Calculated properties

Q: What does r2SCAN+rVV10 shifted to the HSE06 gap give for tetragonal BaSrSeF2 (P4mm, tetragonal)?
A: The RI at 589 nm (polarization ⊥ c) is 1.92 and the refractive index for 589 nm light polarised parallel to the c-axis is 1.85.

Q: What does r2SCAN give for Ca2AuGa (P21/m)?
A: The Au 5d PDOS per atom integrated over occupied states is 9.7, the occupied Au 5d band centre relative to E_F is -4.89 eV, the Ga 4s PDOS per atom integrated over occupied states is 1.6, the occupied Ga 4s band centre relative to E_F is -6.03 eV, the Ga 4p PDOS per atom integrated over occupied states is 3.2 and the occupied Ga 4p band centre relative to E_F is -1.65 eV.

Q: What does r2SCAN give for weberite-type Ho3TaO7?
A: The ΔH_f is -3.76 eV/atom.

Q: What does r2SCAN give for orthorhombic Ca2Cu3Ga5 (Ibam, orthorhombic)?
A: The L* (CIELAB colour) is 85, the CIE 1976 a* coordinate is -6, the b* value is 12 and the C* (CIELAB color) is 14.

Task: estimate the r2SCAN result for tetragonal Cs2K2TeO5 (P42/mnm, tetragonal).
Answer: energy above hull (E_hull) 0.0 meV per atom, cohesive energy 3.56 eV/atom, ρ_calc 4.52 g/cm^3 and heat of formation with spin-orbit effects included -1.602 eV/atom

Task: estimate the r2SCAN result for CrNi2Pd (P4/mmm).
Answer: abs. cross section per particle volume (small sphere in water, 400–700 nm) 17 μm²/μm³ and abs. cross section per particle volume (small sphere in water, 700–1350 nm) 4.1 μm²/μm³

Task: estimate the r2SCAN result for tetragonal Rb3NiO2 (P41212, tetragonal).
Answer: d_NN(Ni–O) 1.76 angstrom and d_NN(Rb–O) 2.71 angstrom

Task: estimate the r2SCAN result for Sn-119 Mossbauer data on monoclinic Mg5SnO4(BO3)2 (C2/m, monoclinic).
Answer: mean isomer shift δ with respect to CaSnO3 or SnO2 0.19 mm/s

Task: estimate the r2SCAN+U result for monoclinic LiCeSn2Br8 (P2/m, monoclinic).
Answer: d_NN(Li–Br) 2.74 angstrom, d_NN(Sn–Br) 2.84 angstrom and d_NN(Ce–Br) 2.91 angstrom

Q: What does r2SCAN give for orthorhombic SrAg2GaGe (Imm2, orthorhombic)?
A: The Drude plasma energy ħΩ_p is 4.67 eV, the rms Fermi velocity ⟨v_F²⟩^(1/2) is 6.98 ×10⁵ m/s, the λ × ρ_0 is 17.8 ×10⁻¹⁶ Ω m², the lowest Drude plasma frequency is 3.94 eV, the maximum plasma frequency is 5.43 eV and the product of bulk resistivity and mean free path (ρ_0λ) along the optimal axis is 15.4 ×10⁻¹⁶ Ω m².

Q: What does r2SCAN give for monoclinic PbTeF6 (P21/c, monoclinic)?
A: The linear pressure coefficient of E_g is -8.0 meV/GPa, the calculated band gap volume deformation potential is 0.19 eV, the calculated derivative of the smallest direct gap with respect to ln V is 0.03 eV and the bulk modulus (K) is 23.8 GPa.

Q: What does r2SCAN+rVV10 give for rhombohedral InSnSe2 (R-3m, rhombohedral)?
A: The d_NN(In–Se) is 2.94 angstrom and the d_NN(Sn–Se) is 2.97 angstrom.

Task: estimate the r2SCAN result for Y6Mg5Ge (Cmmm).
Answer: L* (CIELAB colour) 78, CIE 1976 a* coordinate 3, b* value -1 and C* (CIELAB color) 3

Q: What does r2SCAN+rVV10 give for tetragonal CmOBr (P4/nmm, tetragonal)?
A: The calculated fundamental gap including spin–orbit effects is 3.26 eV.

Q: What does r2SCAN give for monoclinic K2SrPbO4 (P2/m, monoclinic)?
A: The O 2p PDOS per atom integrated over occupied states is 5.1 and the normalized first moment of the occupied O 2p projected density of states about the VBM is -0.97 eV.

Q: What does r2SCAN give for tetragonal V3Fe (P4/mmm, tetragonal)?
A: The average volume of vanadium atoms by Bader partitioning is 11.7 Å^3 and the average volume of iron atoms by Bader partitioning is 15.4 Å^3.

Q: What does r2SCAN+U give for tetragonal BiFeO4 (I41/a, tetragonal)?
A: The d_NN(Fe–O) is 1.91 angstrom and the d_NN(Bi–O) is 2.12 angstrom.

Task: estimate the r2SCAN result for monoclinic LiCaGdS3 (C2/m, monoclinic).
Answer: volume per atom 21.6 Å^3/atom

Q: What does r2SCAN+rVV10 give for Ni2Se2BrCl (Pmm2)?
A: The mean Bader effective charge Q_B of Ni is 0.66 e, the mean Bader effective charge Q_B of Se is -0.24 e, the mean Bader effective charge Q_B of Br is -0.35 e and the mean Bader effective charge Q_B of Cl is -0.49 e.

Q: What does r2SCAN give for cubic ScFe5 (F-43m, cubic)?
A: The nearest-neighbour Fe–Fe distance is 2.41 angstrom and the d_NN(Sc–Fe) is 2.83 angstrom.

Q: What does r2SCAN give for orthorhombic V6Mn5Co (Immm, orthorhombic)?
A: The ΔH_f is -0.17 eV/atom.

Q: What does r2SCAN give for tetragonal ScMg2Pt9 (P4/mmm, tetragonal)?
A: The modulus of rigidity is 90.6 GPa, the Young's modulus (Y) is 238 GPa, the negative ratio of transverse to axial strain is 0.31, the ρ_calc is 16.7 g/cm^3, the bulk modulus (K) is 210 GPa and the A_U is 0.42.

Task: estimate the r2SCAN result for tetragonal CuFeO (P4/nmm, tetragonal).
Answer: electric field gradient V_zz at Cu 0.80 ×10²¹ V/m², EFG asymmetry parameter η at the Cu site 0.00, absolute value of the nuclear quadrupole coupling constant of copper 4.28 MHz, highest NQR transition frequency for Cu 2.14 MHz, electric field gradient V_zz at Fe 3.66 ×10²¹ V/m² and EFG asymmetry parameter η at the Fe site 0.00

Q: What does r2SCAN give for tetragonal Pd3PtSe4 (P42/m, tetragonal)?
A: The second-order elastic constant C16 is -12.2 GPa.

Q: What does r2SCAN give for orthorhombic YZrAg (Cmcm, orthorhombic)?
A: The Fermi-level density of states is 0.77 per eV per atom.

Task: estimate the r2SCAN+rVV10 result for trigonal RaSr2S3 (P-3m1, trigonal).
Answer: d_NN(Sr–S) 3.04 angstrom and d_NN(Ra–S) 3.23 angstrom

Q: What does r2SCAN give for tetragonal ordered Hf0.5Ti0.5Mn (P4/mmm, tetragonal)?
A: The bulk elastic modulus is 77 GPa.

Task: estimate the r2SCAN+rVV10 result for Cs2ZrI4Cl2 (C2/m).
Answer: average electron effective mass 2.10 m₀

Task: estimate the r2SCAN result for orthorhombic ZrGaSn (Cmcm, orthorhombic).
Answer: Zr 4d PDOS per atom integrated over occupied states 3.1, occupied Zr 4d band centre relative to E_F -1.82 eV, Ga 4s PDOS per atom integrated over occupied states 1.1, occupied Ga 4s band centre relative to E_F -6.36 eV, Ga 4p PDOS per atom integrated over occupied states 2.2 and occupied Ga 4p band centre relative to E_F -2.67 eV

Task: estimate the r2SCAN+U result for triclinic MnNpO4(OH)2 (P-1, triclinic).
Answer: d_NN(O–H) 0.97 angstrom, d_NN(Np–O) 1.83 angstrom and d_NN(Mn–O) 1.90 angstrom

Q: What does r2SCAN give for BaCeO3 (Pm-3m)?
A: The volume per atom is 17.6 Å^3/atom.
Experimentally, BaCeO3 (Pnma) has a volume of 17.02 Å³/atom (298 K, diffraction).

Task: estimate the r2SCAN result for YPd4Si (Cmmm).
Answer: Drude plasma energy ħΩ_p 4.66 eV, rms Fermi velocity ⟨v_F²⟩^(1/2) 5.64 ×10⁵ m/s, λ × ρ_0 13.9 ×10⁻¹⁶ Ω m², lowest Drude plasma frequency 3.76 eV, maximum plasma frequency 5.39 eV and product of bulk resistivity and mean free path (ρ_0λ) along the optimal axis 10.6 ×10⁻¹⁶ Ω m²